1. FeAg3 in Pm-3m: PET-OMat-S (machine-learned potential) (remark: not the ground state) bulk modulus B0 98 GPa
2. hexagonal ZrO in P-62m, +1% biaxial strain in the (0001) plane: PET-MAD-S 1.6 (machine-learned potential) E(ε) − E(0) 2.855 meV atom⁻¹, half-trace of the in-plane stress tensor (compression negative) 3.495 GPa
3. orthorhombic MnFePtNi₅ in Amm2: PBEsol cell volume per atom 11.4 Å3/atom
4. cubic PtNi₃Al₄ in Im3̄m: OFR2 formation enthalpy -0.71 eV atom⁻¹
5. orthorhombic Ag₂CaSiS₄ in Pmn2₁: SCAN median optical transition energy 6.277 eV
6. orthorhombic MnPd₃Cu₄ in Immm: r²SCAN formation enthalpy -0.22 eV atom⁻¹
7. Hf3Ni3Ge2Si in P-62m, +3.6% biaxial strain in the (10-10) plane, other dimensions held: PBEsol calculated bandgap energy 0.00 eV
8. orthorhombic NiIr₅ in Cmmm, under biaxial strain of +2% in the (001) plane, other dimensions fixed: PBEsol electronic DOS in a window of about ±0.2 eV centered on the Fermi energy 1.310 states/eV per atom, E(ε) − E(0) 24.97 meV atom⁻¹, half-trace of the in-plane stress tensor (compression negative) 14.26 GPa
9. hexagonal LaFe₂Sn in P6₃/mmc, using the LaFe₂Ge cell parameters: PBEsol total magnetic moment per atom 0.63 μB/atom
10. rhombohedral SrGeF in R3̄m: PBEsol conduction-band effective mass 0.08 m_0
11. wurtzite-derived Mg₂PN₃, [001] axis strained uniaxially by -0.75%: HSE06 cell volume per atom 10.7 Å3/atom; vs lab value: unstrained Mg2PN3 (Cmc21): volume = 10.87 Å³/atom (diffraction)
12. hexagonal Re₂GaC in P6₃/mmc: RPA@r²SCAN formation enthalpy 0.30 eV atom⁻¹
13. tetragonal Ti₅Co₄Al in P4/mmm: r²SCAN (remark: doubtful) total magnetic moment per atom 0.39 μB/atom
14. trigonal Sr₃PbTi₂O₉ in P3̄m1, using the Sr₃PbSn₂O₉ cell parameters: PBEsol median optical transition energy 5.346 eV
15. C54-TiSi₂, +2.25% [100]/[001] shear strain: MS-B86bl electronic DOS in a window of about ±0.2 eV centered on the Fermi energy 0.355 states/eV per atom, E(ε) − E(0) 2.423 meV atom⁻¹, shear stress 2.487 GPa
16. Ca5Au4Mg in P4/mmm, -1.2% uniaxial strain along [001]: SevenNet-0 (machine-learned potential) cell volume per atom 25.6 Å3/atom
17. cubic ZnRhTe in F4̄3m: SevenNet-l3i5 (machine-learned potential) (remark: without LO-TO splitting) highest phonon wavenumber at q = 0 (without LO–TO splitting) 163 cm⁻¹
18. tetragonal Fe₄CoIn₅ in P4/mmm: PBEsol (remark: doubtful) theoretical density 9.343 g/cc, average nearest-neighbor distance 2.696 Å, lattice constant a 3.084 Å, c 16.00 Å, ⟨dNN⟩ (In site, 8-fold coordination) 2.705 Å
19. orthorhombic Mg₄SSe₃ in Amm2, +2.4% isotropic strain within the (001) plane: r²SCAN calculated bandgap energy 3.18 eV
20. cubic BaSnS₃ in Pm3̄m, at 12 GPa: PBEsol electronic DOS in a window of about ±0.2 eV centered on the Fermi energy 0.326 states/eV per atom, Hill shear modulus 48.89 GPa, VRH Young's modulus 128.3 GPa, C11 225.8 GPa, C12 58.21 GPa, C44 33.55 GPa
21. rhombohedral CaRuPb₂O₆ in R3, R3 ordering, 71% unlike pairs: MACE-MPA-0 (machine-learned potential) cell volume per atom 14.8 Å3/atom
22. monoclinic MoRu₂ in C2/m, [100] axis strained uniaxially by +3%: AM05 electronic DOS in a window of about ±0.2 eV centered on the Fermi energy 0.840 states/eV per atom, E(ε) − E(0) 16.19 meV atom⁻¹, uniaxial stress σ (positive in tension) 12.03 GPa
23. monoclinic La₂IrRu₂Ni in C2/m: optB88-vdW cell volume per atom 18.5 Å3/atom
24. monoclinic Ni₂TeSe₃ in Pm: rev-vdW-DF2 (remark: doubtful: the cells may differ in a second way, such as a distortion that only some of them made, so their differences needn't come from the stated change) energy relative to the R3̄m ordering -43.03 meV atom⁻¹
25. orthorhombic Y₅NbZn₆ in Immm: r²SCAN cell volume per atom 21.1 Å3/atom
26. Ba2SrRuS6 in I4/m, at 1.5 GPa: PBEsol (remark: doubtful: the average over energy may be far from the value at the Fermi level itself, and can even change the other way) electronic DOS in a window of about ±0.2 eV centered on the Fermi energy 0.573 states/eV per atom
27. B2 TiAu in Pm-3m, at 5 GPa: PBEsol electronic DOS in a window of about ±0.2 eV centered on the Fermi energy 1.481 states/eV per atom, mean carrier speed at the Fermi energy 2.827 10⁵ m/s, near-EF spin polarization 20.27 %, highest spin moment of any atom 0.383 μ_B; vs lab value: TiAu (orthorhombic Pmma) at ambient pressure: ordered moment = 0.15 μB (for Ti, neutron diffraction)
28. hexagonal TiPtSi in P6̄2m: r²SCAN formation enthalpy -1.03 eV atom⁻¹
29. tetragonal CuSnSb₂ in I4̄2d, -1.5% isotropic strain within the (001) plane: PBEsol electronic DOS in a window of about ±0.2 eV centered on the Fermi energy 0.500 states/eV per atom, E(ε) − E(0) 1.317 meV atom⁻¹, half-trace of the in-plane stress tensor (compression negative) -0.487 GPa
30. rhombohedral WPtNi₂Al₄ in R3m: r²SCAN lattice constant a 4.197 Å, c 20.92 Å, theoretical density 9.434 g/cc, average nearest-neighbor distance 2.517 Å, shortest W nearest-neighbour distance 2.595 Å, d_max from W to its first coordination shell 3.035 Å
31. monoclinic Mg₂V₂O₇ in C2/m: r²SCAN formation enthalpy -2.81 eV atom⁻¹; vs lab value: Mg2V2O7 (phase not stated): formation enthalpy = -2834.5 kJ/mol (298 K)
32. tetragonal Cs₃InF₆ in I4/mmm: HSE06 calculated bandgap energy 6.71 eV